DFT results

| formula | symmetry | case | method | result | expt. |
|---|---|---|---|---|---|
| Sr$_2$Y$_2$O$_4$IBr | P4mm | 1 + 1 superlattice | r²SCAN | E$_f$ -3.14 eV/atom | - |
| TiPdGe | Pnma | - | r²SCAN | ρ 8.120 g/cm3; average distance from each atom to its closest neighbor 2.523 Å; unit-cell parameter a 6.396 Å; length of lattice vector b 3.844 Å; lattice constant c 7.550 Å; average distance from Ge to its 9 nearest neighbors 2.624 Å | a = 6.371, b = 3.857, c = 7.537 Å (X-ray diffraction, on the paper's own axes) |